Calculated properties

Within r²SCAN, IrGe [C2/m] is found to have a formation energy of -0.21 eV per atom. In the lab, IrGe (Pnma) shows a formation enthalpy of -66.2 kJ/mol (by direct synthesis calorimetry).

TaS2 [Pa-3] was studied in r²SCAN (remark: doubtful: it includes the strain energy of another functional's geometry), where its formation energy equals -0.76 eV per atom. Measurements on TaS2 (hexagonal) find a formation enthalpy of -354 kJ/mol (298 K).

Zn2AgNaF6 [P4/mmm, tetragonal] was studied in r²SCAN, where its formation energy equals -2.35 eV per atom.

Pb4Ge7C5 [Pm, monoclinic] (lattice fixed to that of Sn4Ge7C5) was studied in vdW-DF-C09, where its computed band gap equals 0.00 eV.

Within PET-OMat-S (machine-learned potential), Nb4HfN5 [C2/m, monoclinic] is found to have a lowest optical phonon at the zone centre (negative if imaginary) of 88.14 cm⁻¹.

Rh3Hf2 [I4/mmm, tetragonal] was studied in PBEsol+SOC, where its density of states within about 0.2 eV of the Fermi level equals 0.592 states/eV per atom.

Within OFR2, InCu4Mn [F-43m, cubic] (↑↑↓↓ spin order) is found to have a density of states within about 0.4 eV of the Fermi level of 0.436 states/eV per atom and a largest spin moment on one atom of 3.958 μB. In experiments on InCu4Mn (P63mc), the ordered moment is 4.5 μB (for Mn, at 22 K, by neutron diffraction).

Within MS2, NiFeZr4As2 [Pm, monoclinic] (remark: doubtful: it includes the strain energy of another functional's geometry) is found to have a formation energy of -0.82 eV per atom.